{"formula": "BaSnBr₄", "sg": "P4/nmm", "xc": "HSE06@PBE", "calculated smallest direct gap [eV]": 3.619}
{"formula": "Al3As2Sb", "sg": "P3m1", "case": "on the lattice of Al3P2Sb", "xc": "HSEsol", "calculated smallest direct gap [eV]": 1.778}
{"formula": "cubic LaAlO3", "sg": "Pm-3m", "case": "+2% biaxial strain in the (111) plane, other dimensions held", "xc": "GW (G0W0 from PBEsol)", "calculated smallest direct gap [eV]": 4.868, "experimental value": "unstrained LaAlO3 (perovskite, R-3c): band gap = 5.6 eV"}
{"formula": "Ba₂HfZrO₆", "sg": "P4/mmm", "case": "at p = 1.5 GPa", "xc": "DFT-LDA", "calculated smallest direct gap [eV]": 3.386}
{"formula": "WMoS2Se2", "sg": "Pm", "xc": "HSE", "calculated smallest direct gap [eV]": 1.711, "experimental value": "WMoS2Se2 (alloy, P63/mmc): optical gap = 1.74 eV (nanostructure, UV-Vis absorbance)"}
{"formula": "MgPb5Se3Te3", "sg": "P3m1", "xc": "optB86b-vdW", "calculated smallest direct gap [eV]": 1.091}
{"formula": "CuAlSiSe4", "sg": "I-4", "case": "-3% biaxial strain in the (001) plane", "xc": "B3LYP", "calculated smallest direct gap [eV]": 3.172}
{"formula": "ordered In₀.₆Sc₀.₄N", "sg": "R3̄m", "case": "lattice fixed to that of Lu₃Sc₂N₅", "xc": "GGA-PBEsol", "calculated smallest direct gap [eV]": 1.332}
{"formula": "CuAu-ordered GaP₀.₅As₀.₅", "case": "lattice fixed to that of Al₂PAs", "xc": "GGA-PBE", "calculated smallest direct gap [eV]": 0.834, "experimental value": "GaP0.5As0.5 (alloy, F-43m): smallest direct gap = 2.04 eV (polycrystal, 1e+17 carriers per cm³, 300 K, electroreflectance)"}
{"formula": "ScY₂N₃", "sg": "P3̄m1", "case": "lattice fixed to that of GdY₂N₃", "xc": "MS2", "calculated smallest direct gap [eV]": 1.046}
{"formula": "AlBNAs", "sg": "P6̄m2", "xc": "PBEsol+D3", "calculated smallest direct gap [eV]": 0.568}
{"formula": "ordered Mg₀.₂₅Zn₀.₇₅O", "sg": "Cm", "case": "ε_biax = +2.4% in the (100) plane", "xc": "DFT-LDA", "calculated smallest direct gap [eV]": 1.293, "experimental value": "Mg0.25Zn0.75O (alloy, wurtzite, P63mc): band gap = 3.8 eV (film, 300 K, optical absorption)"}
{"formula": "MgTiS₃", "sg": "P1", "case": "+2.25% shear deformation between [100] and [010]", "xc": "HSE", "remark": "doubtful: the differences between the cells may be largely numerical noise or rounding", "calculated smallest direct gap [eV]": 0.959}
{"formula": "rutile HfO₂", "xc": "GGA-PBE", "calculated smallest direct gap [eV]": 3.895, "experimental value": "HfO2 (monoclinic, P21/c): smallest direct gap = 5.61 eV (powder, 300 K, diffuse reflectance)"}
{"formula": "Pb2TiSnO6", "sg": "I4mm", "xc": "revPBE", "calculated smallest direct gap [eV]": 2.675}
{"formula": "antifluorite Mg₂Sn", "case": "at p = 2 GPa", "xc": "r2SCAN0", "calculated smallest direct gap [eV]": 3.277, "experimental value": "Mg2Sn (Fm-3m) at ambient pressure: smallest direct gap = 1.2 eV"}
{"formula": "Na₃AsS₄", "sg": "P4̄2₁c", "case": "ε_biax = +2.4% in the (100) plane", "xc": "PBE+D3(BJ)", "calculated smallest direct gap [eV]": 1.206}
{"formula": "LiBiHf₂O₆", "sg": "C2/m", "case": "ε_biax = +0.8% in the (001) plane", "xc": "HSE06@PBE", "calculated smallest direct gap [eV]": 4.357}
{"formula": "GeSc₃SbS₇", "sg": "P3m1", "xc": "HSE", "calculated smallest direct gap [eV]": 1.802}
{"formula": "GeSiN₂O", "sg": "Cm", "case": "ε_biax = -1.5% in the (100) plane", "xc": "HSE", "calculated smallest direct gap [eV]": 5.848}
{"formula": "h-BN", "sg": "P6₃/mmc", "case": "under uniaxial strain of +1% in the [11̄00] direction", "xc": "vdW-DF-cx", "calculated smallest direct gap [eV]": 3.183, "experimental value": "BN (hexagonal (layered), P63/mmc): smallest direct gap = 6.42 eV (film, 300 K, photocurrent excitation spectroscopy)"}
{"formula": "ordered WS₀.₂₅Se₁.₇₅", "sg": "Pm", "case": "ε_biax = -0.5% in the (001) plane", "xc": "DFT-LDA", "calculated smallest direct gap [eV]": 1.132}
{"formula": "GeBi₂Se₂Te₂", "sg": "Imm2", "xc": "mBJ", "remark": "doubtful: the gap is so narrow that the bands may be crossed or inverted", "calculated smallest direct gap [eV]": 0.133}
{"formula": "magnesite (MgCO3)", "sg": "R-3c", "case": "+3.6% uniaxial strain along [11-20]", "xc": "GW (G0W0 from PBE)", "calculated smallest direct gap [eV]": 8.726}